Computed values

Cu3TaTe4 (space group No. 215) was studied in PBE, where its theoretical electronic band gap equals 1.2 eV.

Within LDA, Ag2CdHgAs2S6 (space group P1) is found to have a theoretical electronic band gap of 1.1 eV.

Within PBEsol, YHfN2 (space group P4/mmm) (on the lattice of LaHfN2) is found to have a theoretical electronic band gap of 0.0 eV.

GeSiO4 (space group Fmmm) (at 12 GPa) was studied in HSE06@PBE, where its theoretical electronic band gap equals 6.6 eV.

Within HSE06, ScAlO3 (space group No. 155) is found to have a theoretical electronic band gap of 6.4 eV.

MgCdS2 (space group No. 156) was studied in PBE0@PBE, where its theoretical electronic band gap equals 3.7 eV.

Within PBEsol+D3(BJ), CaSO4 (space group F-43m) (+1% uniaxial strain along [111]) is found to have a theoretical electronic band gap of 5.4 eV.

KGdIr2Se6 (space group P4/mmm) was studied in PW91+U, where its theoretical electronic band gap equals 0.0 eV.

Hf3SnS8 (space group No. 164) was studied in rVV10, where its theoretical electronic band gap equals 0.9 eV.

Mg4HfSiO8 (space group No. 12) (+1% uniaxial strain along [010]) was studied in SCAN, where its theoretical electronic band gap equals 4.0 eV.

Within HSE06@PBE, W2SSe3 (space group No. 187) (P-6m2 order with 15% unlike pairs) is found to have a theoretical electronic band gap of 1.1 eV.

orthorhombic LaScO3 (space group Pnma) (+1% biaxial strain in the (001) plane) was studied in PBEsol, where its theoretical electronic band gap equals 3.9 eV. In the lab, unstrained LaScO3 (Pnma) shows a band gap of 6.0 eV (onset of optical conductivity).

Within LDA, W3Ti5Si6Ge2 (space group No. 25) is found to have a theoretical electronic band gap of 0.0 eV.

GaSe (space group No. 225) was studied in rVV10, where its theoretical electronic band gap equals 0.0 eV. Experiment gives GaSe (hexagonal layered) a band gap of 2.03 eV (direct).

Within HSE03, Ge2BiGaS5 (space group No. 156) is found to have a theoretical electronic band gap of 0.6 eV.

Within WC, Pb2Si (space group No. 44) (at 4 GPa) is found to have a theoretical electronic band gap of 0.0 eV.